Nd2SiS [Cmcm] by r2SCAN+rVV10 → volume per atom 24 Å³/atom
TiCd₁₁Hg₁₂O₂₄ [No. 12] by HSE06 → calculated band gap 0.0 eV
Fe₃Zr₂Ge [No. 194] by PBEsol → E_form -0.5 eV atom⁻¹
Sc₂NH [No. 156] by PBEsol → largest atomic magnetic moment 0.11 Bohr magnetons, saturation magnetic polarisation J_s 0.15 T, absolute DOS spin polarization at E_F 3 %
Pt₅YAs [No. 123] by r2SCAN → elongation of the Wulff shape 1, equilibrium crystal shape (ECS) flatness 1.52, dominant facet family's share of the equilibrium crystal shape (ECS) area 42.5 %, weighted surface energy γ̄ (Wulff shape) 1.38 J/m2, 5 nm particle formation energy -0.583 eV atom⁻¹, sphericity Ψ of the equilibrium particle shape 0.92
V₂TiO₄ [No. 227], (311) surface plane by r2SCAN+U+rVV10 (remark: may be polar) → surface energy 1.8 J/m2
Nb₂Mg₃O₈ [No. 166] by r2SCAN → E_form -2.9 eV atom⁻¹
TaGa₁₁La₆O₂₈ [No. 5] by r2SCAN → volume per atom 13 Å³/atom
Sc₅Gd₃O₁₂ [No. 230] by an estimate of Ce³⁺'s light (PBEsol ΔSCF and a learned potential's force constants, scaled to measurement) → est. Ce(III) 5d-to-4f transition energy in emission 2.72 eV
MgZr8 [Cmcm] by PBEsol → E_form 0.0 eV atom⁻¹
B3 beryllium telluride, (110) surface plane by band alignment in G0W0 (on r2SCAN's bands) → G₀W₀ ionisation potential (IP) 6.40 eV, electron affinity from one-shot GW 3.16 eV, G0W0 valence band offset (hole barrier) from rutile TiO₂ -1.77 eV, lower of the G0W0 electron and hole injection barriers from rutile TiO₂ -1.77 eV, G0W0 electron injection barrier from rutile TiO₂ at the most stable face 1.62 eV
Co₁₃Fe₂ [No. 12] by r2SCAN → largest atomic magnetic moment 2.97 Bohr magnetons, saturation magnetic polarisation J_s 2.14 T, absolute DOS spin polarization at E_F 70 %, lowest energy among non-FM spin configurations, referenced to FM 80 meV per magnetic atom
Mo₈AlCa₇O₃₂ [No. 1] by r2SCAN → shear modulus 35 GPa, Young's modulus E 91 GPa
AlSbO₃ [No. 148] by optB86b-vdW → E_form -2.3 eV atom⁻¹
SmAg4Cd [F-43m] by r2SCAN → ρ 9.52 g/cc, ΔE vs. competing phases -6 meV/atom, D(E_F) 0.48 per eV per atom
ε-dititanium nitride, (111) surface plane, slab: large by r2SCAN → r²SCAN adsorption energy of OH -2.866 eV